formula & space group & case & theory & remark & E$_{vac}$ − E$_F$ [eV] & lab value \\
\hline
TaNbRu$_2$ intermetallic & P2/m, No. 10 & (100) slab, film thickness 9.0 Å & DFT-PBEsol & - & 4.51 & - \\
carbon (C) & Fmmm, No. 69 & isolated sheet, 3L & DFT (LDA) & - & 4.51 & C (graphene monolayer, P63/mmc): work function = 4.4 eV (monolayer, UPS) \\
molybdenum mononitride (MoN) & P6$_3$/mmc, No. 194 & (11-20) slab, film thickness 4.3 Å & DFT-PBE & - & 4.05 & MoN (phase not stated): work function = 5.33 eV (capacitor top electrode material) \\
bcc elemental iron(111) surface & Im-3m, No. 229 & film thickness 5.6 Å & AM05 & - & 3.57 & work function = 4.3 eV (single crystal, (111) face) \\
NiCuAl intermetallic & Cm, No. 8 & (010) slab, film thickness 5.5 Å & DFT-PBE & - & 4.32 & - \\
TiSi & - & (001) film, about 10 Å thick, with Al for the outermost Si & DFT-PBEsol & - & 4.26 & - \\
TaTiRu2 & P4/mmm & (110) surface, 8.8 Å film & DFT-r2SCAN & - & 4.66 & - \\
tantalum niobium silicide Ta$_2$NbSi$_6$ & C222, No. 21 & (001) slab, film thickness 13.1 Å & rev-vdW-DF2 & - & 4.54 & - \\
VCoSi & Pnma & (010) surface, 5.3 Å film & DFT-r2SCAN & - & 4.75 & - \\
CoFe intermetallic & - & (110) slab, approximately 10 Å thick, with Pd on the outermost Fe sites & DFT-PBE & - & 4.96 & - \\
Mg$_3$Ru$_2$ intermetallic & P4$_1$32, No. 213 & (001) slab, film thickness 3.4 Å & DFT-PBE & - & 3.35 & - \\
D03 Fe$_3$Ga(110) surface & - & film thickness 4.0 Å & DFT-PBEsol & - & 4.66 & - \\
α-moly disilicide(100) surface & - & film thickness 8.0 Å & DFT (LDA) & - & 5.14 & MoSi2 (I4/mmm): work function = 4.73 eV \\
PdPtSi2 & Pmn21 & (100) surface, 3.6 Å film & revPBE & - & 4.80 & - \\
platinum nickel germanide PtNiGe$_2$ & Pmn2$_1$, No. 31 & (100) slab, film thickness 3.6 Å & DFT-PBEsol & - & 4.65 & - \\
CoAg intermetallic & R-3m, No. 166 & (11-20) slab, film thickness 6.8 Å & WC & - & 4.08 & - \\
copper gold telluride CuAuTe & Cmcm, No. 63 & (010) slab, film thickness 13.3 Å & DFT-PBEsol & - & 4.33 & - \\
dicopper antimonide (Cu$_2$Sb) & - & (001) slab, approximately 12 Å thick, with Pb on the outermost Sb sites & vdW-DF-cx & - & 4.06 & - \\
fluorite-type cobalt disilicide(111) surface & - & film thickness 9.2 Å & DFT-PBEsol & - & 5.19 & CoSi2 (Fm-3m): work function = 4.62 eV (polycrystal) \\
hafnium zirconium nitride Hf$_3$Zr$_2$N$_5$ & C2/m, No. 12 & (100) slab, film thickness 14.0 Å & DFT-PBE & - & 3.93 & - \\
lithium platinum antimonide Li$_2$PtSb & F-43m, No. 216 & (110) slab, film thickness 6.7 Å & DFT-PBE & - & 4.04 & - \\
iron niobium selenide FeNbSe$_4$ & Cm, No. 8 & isolated sheet, 1 monolayer & DFT (LDA) & - & 4.97 & - \\
Li$_2$Au$_5$ intermetallic & C2/m, No. 12 & (100) slab, film thickness 14.0 Å & revPBE+D3(BJ) & - & 4.35 & - \\
platinum palladium nickel silicide PtPd$_3$Ni$_2$Si$_3$ & Amm2, No. 38 & (010) slab, film thickness 15.8 Å & DFT-PBEsol & - & 4.78 & - \\
BaIr2P2 & I4/mmm & (101) surface, 11.3 Å film & DFT-PBE & - & 4.02 & - \\
GaAl3 & C2/m & (010) surface, 11.7 Å film & DFT-PBE & - & 4.18 & - \\
Ni2GeSi & P21 & (100) surface, 13.8 Å film & DFT-PBE & - & 4.44 & - \\
vanadium tin selenide VSnSe$_4$ & P2/m, No. 10 & isolated sheet, 2L & PBE+D3(BJ) & - & 5.41 & - \\
Mg$_3$Cd intermetallic & - & (111) slab, approximately 8 Å thick, with Bi on the outermost Cd sites & revPBE & - & 3.51 & - \\
titanium diarsenide (TiAs$_2$) & Pnnm, No. 58 & (010) slab, film thickness 9.8 Å & DFT (LDA) & - & 4.77 & - \\
Ta$_4$SeS & P4mm, No. 99 & isolated sheet, 1 monolayer & DFT-PBE & doubtful & 3.62 & - \\
MgLu & - & (11-20) film, about 10 Å thick, with Y for the outermost Lu & PW91 & - & 2.42 & - \\